Simulation summary

[PET-OMat-S+D3(BJ) (machine-learned potential)] NaAlP2Se3S3 (space group P1): volume = 22.1 Å³/atom
[GGA-PBEsol] Zr2WV3 (space group R-3m): resistivity times mean free path, ρλ (in the basal plane) = 9.449 10⁻¹⁶ Ω m², resistivity times mean free path, ρλ (along c) = 7.434 10⁻¹⁶ Ω m², Poisson's ratio (Hill average) = 0.398, longitudinal speed of sound in a polycrystal = 5.031 km/s, transverse speed of sound in a polycrystal = 2.068 km/s, elastic Debye temperature = 273.7 K
[SevenNet-l3i5 (machine-learned potential)] AuPbAs (space group P3m1) (remark: without LO-TO splitting): highest zone-center phonon frequency = 120 cm-1
[WC] trigonal BaSi2, biaxial ε_∥ = -1.5%, (11-20) plane: computed band gap = 0.00 eV; vs observed: unstrained BaSi2 (Pnma): band gap 1.24 eV (diffuse reflectance)
[optB88-vdW] Pb3Zn2STe4 (space group Cm): computed smallest direct gap = 0.921 eV
[r2SCAN meta-GGA] PbHg2ZnTe4 (space group P3m1): mean electron effective mass = 0.08 m_e
[PET-MAD-S 1.6 (machine-learned potential)] Au2SiS3 (space group Cc) (remark: without LO-TO splitting): highest zone-center phonon frequency = 562 cm-1
[MACE-MPA-0+D3(BJ) (machine-learned potential)] double perovskite Ba2LuTaO6: volume = 14.8 Å³/atom